crystal & space group & functional & remark & result & observed \\
\hline
tetragonal TiRhAg2Al8 & P422, #89 & MS0 & doubtful: it includes the strain energy of another functional's geometry & formation enthalpy -0.23 eV per atom & - \\
WMoIrPt & Pmmm & PBEsol & - & formation enthalpy -0.30 eV per atom & - \\
α-cristobalite GeO2 & - & r²SCAN & - & average ε∞ 2.776; mean long-wavelength refractive index 1.666; ne − no -0.005 & GeO2 (P42/mnm): electronic permittivity 4.4 (along c); GeO2 (amorphous): refractive index 1.616 (at 589 nm); GeO2 (hexagonal, P3121): size of the birefringence 0.04 \\
monoclinic AlGaSe3 & Cc, #9 & HISS & - & computed band gap 3.42 eV & - \\